TiSSe [P3m1] by vdW-DF2 → theoretical electronic band gap 0.0 eV
Zr2HfTiO8 [Immm] by PBEsol → theoretical electronic band gap 2.6 eV
ordered Hf0.25Ti0.75O2 [Cm], biaxially strained by +1.2% in the (010) plane by PBE → theoretical electronic band gap 2.9 eV
NaLaTi2O6 [P4/mmm], in the unit cell of NaLaZr2O6 by PBE → theoretical electronic band gap 1.5 eV
Pt10Zn3Sn3 [Amm2] by PBEsol → theoretical electronic band gap 0.0 eV
ordered Zn0.75Cd0.25Te [P-43m] by PBEsol → theoretical electronic band gap 1.0 eV
MoAg [Cmmm] by vdW-DF2 (remark: doubtful: it relaxed to a cell whose proportions differ from the given one's by over 8%) → theoretical electronic band gap 0.0 eV
2H-WSe2 [P6_3/mmc], biaxially strained by +3% in the (0001) plane by GW (G0W0 from PBE) (remark: doubtful) → theoretical electronic band gap 0.7 eV; vs lab value: unstrained WSe2 (P63/mmc): band gap 1.25 eV (an indirect gap, at an unstated temperature)
InB3N4 [Imm2], at 3 gigapascals by PBE0@PBE → theoretical electronic band gap 2.8 eV
W2Co2CuAl3 [Pmmm], at 8 gigapascals by PBEsol → theoretical electronic band gap 0.0 eV
NaCl-type BaSe by HSE06@PBE → theoretical electronic band gap 2.8 eV; vs lab value: band gap 3.42 eV (NaCl type, single crystal, 2 K, indirect, X conduction band to Gamma valence band)
Fe3Co [Cmmm], +1.5% uniaxial strain parallel to [001] by LDA → theoretical electronic band gap 0.0 eV